When orthorhombic ZrSiO4 in Amm2 is calculated with HSE06@PBE, the calculated band gap Eg is 6.50 eV. In the lab, ZrSiO4 (I41/amd) shows a band gap of 7.1 eV (estimate from synchrotron-excited luminescence spectra).

When cubic Cs2TlBiI6 in Fm-3m is calculated with DFT-PBE, the calculated band gap Eg is 1.40 eV.

We ran DFT (LDA) on cubic CsO4Cl in F-43m and found that its calculated band gap Eg is 5.65 eV.

We ran DFT (LDA) on willemite-II Si3N4 and found that its calculated band gap Eg is 3.88 eV. Experimentally, Si3N4 (amorphous) has a band gap of 5.0 eV (stoichiometric).

We ran rev-vdW-DF2 on hexagonal TaWSe2Te2 in P-6m2 (-3% uniaxial strain along [1-100], other dimensions held) and found that its calculated band gap Eg is 0.00 eV.

We ran hybrid DFT (HSE06) on Sc2InGaS6 in Cm and found that its calculated band gap Eg is 2.41 eV.

We ran DFT (r2SCAN) on hexagonal AgSn2 in P6/mmm (at 6 GPa) and found that its calculated band gap Eg is 0.00 eV.

When α-GeTe (+1.6% biaxial strain in the (0001) plane, other dimensions held) is calculated with HSE06@PBE, the calculated band gap Eg is 0.82 eV. As measured, unstrained GeTe (R3m) has an optical gap of 0.5 eV.